B3CoTa [#63]; r2SCAN meta-GGA; reflectance (450 nm): 51 %; reflectance (550 nm): 55 %; reflectance (633 nm): 58 %; reflectance (650 nm): 58 %
CrGaV6 [#38]; r2SCAN meta-GGA; mean Bader charge (V): 0.26 e; mean Bader charge (Cr): -0.48 e; mean Bader charge (Ga): -1.05 e
Ga4La2ScZn3 [#115]; r2SCAN meta-GGA; volume: 20.7 Å³/atom
H4Th2Tl [#140]; r2SCAN meta-GGA; resistivity times mean free path along worst axis: 33.8 ×10⁻¹⁶ Ω m²
BaS3 [P-421m]; HSE06 hybrid DFT; calculated least direct gap: 2.47 eV; calculated band gap with spin-orbit coupling: 2.45 eV; vs measured: BaS3 (P-421m): optical gap 2.6 eV (give or take 0.1, at room temperature, from a Tauc plot of transmittance, on a polycrystalline film), band gap 2.51 eV (nanostructure, diffuse reflectance)
F13InSb4 [#82]; r2SCAN meta-GGA; r2SCAN gap without the coupling: 4.26 eV
FeMnSn [#63]; r2SCAN meta-GGA (remark: metallic, and in good metals electrons carry most of the heat); bulk over shear modulus: 1.82; longitudinal sound speed: 4.66 km/s; transverse sound speed: 2.62 km/s; mean sound speed: 2.92 km/s; Debye temperature: 345 K; minimum lattice thermal conductivity: 0.87 W/(m K)
Na2O9P2SrV [#62]; r2SCAN+U; magnetisation: 0.065 T
CaCl6NaPu [#163]; r2SCAN+rVV10 shifted to the HSE06 gap; refractive index at long wavelengths: 1.65; electronic permittivity: 2.72; refractive index at 589 nm: 1.67; birefringence at long wavelengths: 0.035; birefringence at 589 nm: 0.038; Abbe number: 53
GeSiV6 [#200]; r2SCAN meta-GGA; bulk modulus: 201 GPa
BO9V5 [#36]; r2SCAN+U; calculated band gap: 1.12 eV
Ag3Ba2S2Se2 [#139]; r2SCAN+rVV10 (remark: metallic, and in good metals electrons carry most of the heat); bulk over shear modulus: 2.46; longitudinal sound speed: 3.57 km/s; transverse sound speed: 1.83 km/s; mean sound speed: 2.05 km/s; Debye temperature: 210 K; minimum lattice thermal conductivity: 0.48 W/(m K)